GGA-PBE gives orthorhombic Re₃B (Cmcm) an atomic volume of 12.5 Å3/atom. When it is measured, the volume is 12.21 Å³/atom (diffraction).